DFT results

formula	symmetry	case	measured	functional	result
monoclinic Sn₂InCuSiN₄	P2₁/c	-	-	r2SCAN+rVV10	volume 15 Å³/atom
orthorhombic Fe₃O₄	Imma	-	-	r2SCAN+U	spin-spiral stabilization energy relative to the most stable collinear configuration 0.0 meV per magnetic atom; fractional lowering of the spin-twist energy by competing exchange 10 %; canting angle from collinear alignment of the spin spiral's closest spins that rotate relative to each other 0.00 °; turn angle per unit length of the magnetic spiral 0 ° per nm
monoclinic NiBa₅O₂	P2₁/m	-	-	DFT-r2SCAN	maximum atomic magnetic moment μ_max 0.38 μ_B; saturation magnetic polarisation J_s 0.00 T; absolute value of the spin polarization at E_F 0.00 %; min(E_non-FM) − E_FM -112 meV per magnetic atom
Be2SiO4	Pc	(010) surface	-	DFT-r2SCAN	E_surf 1.0 J/m²
orthorhombic TiZr₂N₄	Pnma	-	-	DFT-r2SCAN	E_form -1.7 eV per atom
triclinic V₂P₄S₁₃	P-1	-	volume = 23.14 Å³/atom (diffraction)	r2SCAN+rVV10	volume 23 Å³/atom
monoclinic KSb (100)	P2₁/c	-	-	r2SCAN+rVV10	ionization potential 2.9 eV
orthorhombic AlMnSi₂	Cmcm	-	-	DFT-r2SCAN	E_form 0.0 eV per atom
monoclinic Al₄SiC₂	Pm	-	-	DFT-r2SCAN	E_form -0.1 eV per atom
triclinic IrN₂O₇	P1	-	-	r2SCAN+rVV10	mass density 4.27 g/cm3; E_hull (compound itself excluded from the hull) 31 meV/atom; crystal binding energy relative to isolated atoms 4.12 eV per atom; N(E_F) 0.16 per eV per atom
orthorhombic AuCu₈Ni₃Mn₄	Amm2	-	-	DFT-r2SCAN	mass density 9.28 g/cm3; E_hull (compound itself excluded from the hull) 70 meV/atom; crystal binding energy relative to isolated atoms 3.92 eV per atom; N(E_F) 0.42 per eV per atom
V2CoBeB6	Amm2	-	-	DFT-r2SCAN	volume 8 Å³/atom
monoclinic Sn₂Al₃F₁₇	C2	-	-	DFT-r2SCAN	magnetic moment per atom 0.0 μ_B/atom
tetragonal Cu₂BaS₂ (001)	I4₁/amd	-	-	DFT-r2SCAN	E_surf 0.4 J/m²
Mg2SiO4	Pnma	-	volume = 10.37 Å³/atom (295 K, diffraction)	DFT-r2SCAN	volume 9 Å³/atom
tetragonal Al₂GeS	I-42d	-	-	DFT-HSE06	theoretical electronic band gap 1.8 eV
triclinic Pt₃CTe	P-1	-	-	r2SCAN+rVV10	mass density 13.62 g/cm3; E_hull (compound itself excluded from the hull) 82 meV/atom; crystal binding energy relative to isolated atoms 5.78 eV per atom; N(E_F) 0.73 per eV per atom
hexagonal Ga₈CrTi₁₅	P-6m2	-	-	DFT-r2SCAN	magnetic moment per atom 0.1 μ_B/atom
Ba2Sr2MnFeTa2O12	C2/m	-	-	DFT-r2SCAN	shear elastic modulus 88 GPa; elastic modulus (E) 223 GPa
B2N2Se	P2	-	-	DFT-HSE06	theoretical direct band gap 2.45 eV
orthorhombic Co₃ZrGe₃	Cmmm	-	-	DFT-r2SCAN	magnetic moment per atom 0.0 μ_B/atom
triclinic Ag₂Ca₂SiO₅	P-1	-	-	DFT-r2SCAN	mass density 4.82 g/cm3; E_hull (compound itself excluded from the hull) 34 meV/atom; crystal binding energy relative to isolated atoms 5.22 eV per atom
tetragonal CdSiN₂	I-42d	-	-	DFT-r2SCAN	E_form -0.7 eV per atom
Pt3Sb	I4/mmm	-	-	DFT-r2SCAN	theoretical electronic band gap 0.0 eV
monoclinic Cr₂₂CoCd₇S₄₀	Cm	-	-	DFT-r2SCAN	min(E_non-FM) − E_FM -22 meV per magnetic atom
monoclinic BiYLaSrSe₆	P2₁/c	-	-	DFT-r2SCAN	mass density 5.96 g/cm3; crystal binding energy relative to isolated atoms 4.45 eV per atom
AuIrO4	R-3	-	-	DFT-r2SCAN	maximum atomic magnetic moment μ_max 0.38 μ_B; saturation magnetic polarisation J_s 0.17 T; absolute value of the spin polarization at E_F 23 %; min(E_non-FM) − E_FM 6.3 meV per magnetic atom
monoclinic VMnSrO₅	C2/c	-	-	r2SCAN+U	mass density 4.37 g/cm3; E_hull (compound itself excluded from the hull) 7 meV/atom
tetragonal GaAgS₂ (100)	I4/mcm	-	-	DFT-r2SCAN	E_surf 0.1 J/m²
Mn2Co12P7	P-6	-	-	DFT-r2SCAN	volume 11 Å³/atom
orthorhombic ZnCu₂As₂S₃	Amm2	-	-	DFT-r2SCAN	volume 19 Å³/atom
Ti3SiN2	P63/mmc	-	-	DFT-r2SCAN	B_0 219 GPa